r2SCAN predicts that NaScCu2Cl6 (space group #148) has a volume per atom of 22.7 Å3/atom.
r2SCAN gives Ga2SbS4 (space group I4/m) (+1.6% biaxial strain in the (001) plane) (remark: without LO-TO splitting) an ω_max(Γ) of 392 cm^-1.
mBEEF gives Rb2ZrClBr5 (space group I4mm) (remark: doubtful) a m_e* of 2.01 m₀.
HSE06 predicts that CaRhGeSi2 (space group #107) (at the lattice parameters of SrRhGeSi2) has a calculated band gap of 0.00 eV.
PBEsol predicts that ZnSiSb2 (space group #122) (remark: doubtful) has a static dielectric constant of 18.0.
LDA predicts that AgCdI3 (space group #12) has a heat of formation of -0.70 eV per atom.
PBEsol predicts that Ba4RhAsBrCl (space group P2/m) (+2% uniaxial strain along [010]) has a frequency of the lowest Γ-point optical mode (negative values denote imaginary frequencies) of 32.59 cm^-1.
HSE06 predicts that SrMg5 (space group #191) has a density of electronic states g(E) within roughly 0.2 eV on either side of the Fermi level of 0.543 states/eV per atom, a G_H of 17.97 GPa, a Hill-averaged Young's modulus of 44.90 GPa, a stiffness matrix element C11 of 47.05 GPa, a stiffness matrix element C12 of 23.43 GPa and a stiffness matrix element C13 of 15.46 GPa.
HSE06 predicts that BaAgInGa2 (space group Imm2) has a density of electronic states g(E) within roughly 0.2 eV on either side of the Fermi level of 0.348 states/eV per atom.
LDA predicts that CaLa2Ga3 (space group #123) has a density of electronic states g(E) within roughly 0.2 eV on either side of the Fermi level of 0.785 states/eV per atom.
PBEsol predicts that SnPb3STeSe2 (space group #25) (+2% strain along [100], no Poisson relaxation) has an elastic strain energy of 3.076 meV/atom and a uniaxial stress (+ tensile, − compressive) of 1.680 GPa.
SCAN predicts that Hf2Rh6C (space group Fm-3m) has a density of electronic states g(E) within roughly 0.2 eV on either side of the Fermi level of 0.633 states/eV per atom.
Experimentally, Ca3SiO5 (phase not stated) has a Young's modulus of 135 GPa. PBEsol gives Ca3SiO5 (space group P-43m) a G_H of 43.59 GPa, a Hill-averaged Young's modulus of 115.4 GPa, a stiffness matrix element C11 of 144.9 GPa, a stiffness matrix element C12 of 91.15 GPa and a stiffness matrix element C44 of 60.24 GPa.
LDA predicts that W2Nb (space group Cmcm) has a density of electronic states g(E) within roughly 0.2 eV on either side of the Fermi level of 0.406 states/eV per atom.
HSE06 predicts that Hf3C (space group #71) (at the lattice parameters of Ti3C) has a calculated band gap of 0.00 eV.
SOGGA predicts that Ba2Zn4Bi3P (space group #21) ((001) biaxial strain, ε = +1.5%) (remark: doubtful) has a density of electronic states g(E) within roughly 0.2 eV on either side of the Fermi level of 0.235 states/eV per atom and an elastic strain energy of 3.651 meV/atom.
r2SCAN+D3(BJ)-ATM predicts that Mg2ZrTiO6 (space group C2/m) has a heat of formation of -3.21 eV per atom.
HISS gives TaPt (space group #123) a frequency of the lowest Γ-point optical mode (negative values denote imaginary frequencies) of 121.7 cm^-1.
When BaO (Fm-3m) is measured, the highest zone-centre phonon is 146 cm⁻¹ (infrared TO mode). LDA predicts that BaO (space group P63/mmc) (remark: without LO-TO splitting) has an ω_max(Γ) of 273 cm^-1.
PET-OMat-S (machine-learned potential) gives ordered In0.2Al0.8Sb0.2As0.8 (space group #44) ((001) biaxial strain, ε = +1.5%) an elastic strain energy of 3.133 meV/atom and a mean in-plane stress (negative in compression) of 1.275 GPa.
HSE06 gives GaAlNSb (space group #26) a calculated band gap of 0.00 eV.
PBEsol gives CaHfIr2Al (space group I-4m2) a frequency of the lowest Γ-point optical mode (negative values denote imaginary frequencies) of 104.0 cm^-1, a ρ_ph(300 K) in the ab plane of 27.73 micro-ohm cm, a c-axis ρ_e-ph at room temperature of 20.36 micro-ohm cm, an electron-phonon coupling strength λ of 0.290 and an electron mean free path at room temperature of 7.687 nm.
In the lab, unstrained ZrO2 (tetragonal, P42/nmc) shows a static permittivity of 26 (ceramic, 298 K, at 100 kHz). PBEsol predicts that t-ZrO2 (shear strain of +1.5% between the [100] and [001] directions) has a static dielectric constant of 50.4.
As measured, unstrained MoP (P-6m2) has a volume of 14.35 Å³/atom (diffraction). r2SCAN predicts that hexagonal MoP ((11-20) biaxial strain, ε = -1.5%) has a volume per atom of 14.2 Å3/atom.
PET-MAD-S 1.6 (machine-learned potential) gives Ba2AuCu (space group Amm2) a bulk modulus of 29 GPa.
HSE06 predicts that BiInO3 (space group #33) ((010) biaxial strain, ε = +0.5%) has a frequency of the lowest Γ-point optical mode (negative values denote imaginary frequencies) of 32.53 cm^-1.
PET-MAD-S 1.6 (machine-learned potential) gives In3Ga2N5 (space group Imm2) a Debye temperature from elastic wave velocities of 456.4 K.
HSE06 gives ScIrCo4 (space group #216) (remark: doubtful: the run may have ended in a false, metastable or unconverged electronic or spin state; without LO-TO splitting) an ω_max(Γ) of 358 cm^-1.
r2SCAN predicts that CaAuSi3 (space group #107) has a density of electronic states g(E) within roughly 0.2 eV on either side of the Fermi level of 0.239 states/eV per atom, a ħω_p (directional average) of 5.501 eV, a Drude ħω_p (ab-plane component) of 6.402 eV, an orientation-averaged ρλ product of 16.02 10⁻¹⁶ Ω m² and a resistivity–mean free path product in the basal plane of 12.27 10⁻¹⁶ Ω m².
rMS-RPBEl predicts that TaRh (space group #123) has a volume per atom of 15.5 Å3/atom.
PET-MAD-S 1.6 (machine-learned potential) gives VGe2 (space group #139) (shear strain of +3.6% between the [001] and [110] directions) (remark: without LO-TO splitting) an ω_max(Γ) of 262 cm^-1.
PBEsol predicts that GaAl2As3 (space group #21) has a volume per atom of 22.8 Å3/atom.